L21 NbRu$_{2}$Al by r²SCAN => mean density of states in a window of roughly ±0.2 eV centred on E$_{F}$ 0.042 states/eV per atom
InBP$_{2}$ (R3m) by GGA-PBEsol => mean density of states in a window of roughly ±0.2 eV centred on E$_{F}$ 0.110 states/eV per atom
ZnPbNP(11-20) slab (P3m1), 5.7 Å film by GGA-PBEsol (remark: doubtful) => mean density of states in a window of roughly ±0.2 eV centred on E$_{F}$ 0.275 states/eV per atom
Fe$_{2}$Ni(010) slab (Immm), 8.4 Å film by r²SCAN => mean density of states in a window of roughly ±0.2 eV centred on E$_{F}$ 0.759 states/eV per atom, spin polarisation of the electronic states near the Fermi level -64.56 %, largest atomic spin magnetic moment 3.057 Bohr magnetons
CoNiSi$_{4}$(100) slab (C2/m), 6.2 Å film by LDA (remark: doubtful: the k-mesh, or the interpolation on it, may be too coarse) => mean density of states in a window of roughly ±0.2 eV centred on E$_{F}$ 0.236 states/eV per atom
MoPt2-type VPt2 (Immm), (001) surface, 16.8 Å film by rev-vdW-DF2 => mean density of states in a window of roughly ±0.2 eV centred on E$_{F}$ 1.030 states/eV per atom
YInN2 (P4/mmm), (110) surface, 7.2 Å film by GGA-PBEsol (remark: doubtful) => mean density of states in a window of roughly ±0.2 eV centred on E$_{F}$ 0.081 states/eV per atom
TaNbC (P3m1) by GGA-PBEsol => mean density of states in a window of roughly ±0.2 eV centred on E$_{F}$ 0.304 states/eV per atom
LaMnSi$_{2}$ (Cmcm) by r²SCAN => mean density of states in a window of roughly ±0.2 eV centred on E$_{F}$ 0.539 states/eV per atom, spin polarisation of the electronic states near the Fermi level -8.78 %, largest atomic spin magnetic moment 3.219 Bohr magnetons; vs experimental value: ordered moment 2.07 μB (for Mn, 2 K, neutron powder diffraction)
rock-salt InN(001) slab (Fm-3m), 7.0 Å film by PW91 => mean density of states in a window of roughly ±0.2 eV centred on E$_{F}$ 0.181 states/eV per atom
ThPd2Si2 (I4/mmm), (100) surface, 10.4 Å film by GGA-PBEsol => mean density of states in a window of roughly ±0.2 eV centred on E$_{F}$ 0.692 states/eV per atom
1T-TaSe2 (P-3m1), sheet, 2 layers by LDA => mean density of states in a window of roughly ±0.2 eV centred on E$_{F}$ 0.536 states/eV per atom
HfPtGe$_{2}$(100) slab (Pmn2$_{1}$), 5.7 Å film by GGA-PBE (remark: doubtful) => mean density of states in a window of roughly ±0.2 eV centred on E$_{F}$ 0.310 states/eV per atom
ScCd$_{3}$(0001) slab (P6$_{3}$/mmc), 4.8 Å film by r²SCAN => mean density of states in a window of roughly ±0.2 eV centred on E$_{F}$ 1.106 states/eV per atom
rutile CrO2 (P42/mnm), (100) surface, 8.8 Å film by LDA => mean density of states in a window of roughly ±0.2 eV centred on E$_{F}$ 0.377 states/eV per atom, spin polarisation of the electronic states near the Fermi level 99.95 %, largest atomic spin magnetic moment 2.341 Bohr magnetons
CoNiAl$_{2}$(110) slab (P4/mmm), 8.0 Å film by GGA-PBE => mean density of states in a window of roughly ±0.2 eV centred on E$_{F}$ 0.627 states/eV per atom
Mn$_{2}$Sb(100) slab (P4/nmm), 9.7 Å film by RPBE (remark: not the ground state) => mean density of states in a window of roughly ±0.2 eV centred on E$_{F}$ 1.021 states/eV per atom, spin polarisation of the electronic states near the Fermi level 7.42 %, largest atomic spin magnetic moment 3.845 Bohr magnetons
Cr (Im-3m), (111) surface, 4.9 Å film by LDA (VWN) => mean density of states in a window of roughly ±0.2 eV centred on E$_{F}$ 1.355 states/eV per atom
Gd$_{2}$BiO$_{2}$(101) slab (I4/mmm), 7.4 Å film by GGA-PBEsol => mean density of states in a window of roughly ±0.2 eV centred on E$_{F}$ 0.282 states/eV per atom, spin polarisation of the electronic states near the Fermi level -30.67 %, largest atomic spin magnetic moment 6.762 Bohr magnetons
TiNbCN(010) slab (C2/m), 6.1 Å film by r²SCAN => mean density of states in a window of roughly ±0.2 eV centred on E$_{F}$ 0.427 states/eV per atom
IrCo$_{2}$Pt(100) slab (I-4m2), 7.3 Å film by GGA-PBEsol => mean density of states in a window of roughly ±0.2 eV centred on E$_{F}$ 1.503 states/eV per atom, spin polarisation of the electronic states near the Fermi level -31.43 %
W2Ni3Si (P63/mmc), (10-10) surface, 12.3 Å film by GGA-PBE => mean density of states in a window of roughly ±0.2 eV centred on E$_{F}$ 1.127 states/eV per atom
TiNbSi4 (Amm2) by RPBE => mean density of states in a window of roughly ±0.2 eV centred on E$_{F}$ 0.410 states/eV per atom
WMoSi$_{4}$(100) slab (C2/m), 15.6 Å film by LDA => mean density of states in a window of roughly ±0.2 eV centred on E$_{F}$ 0.312 states/eV per atom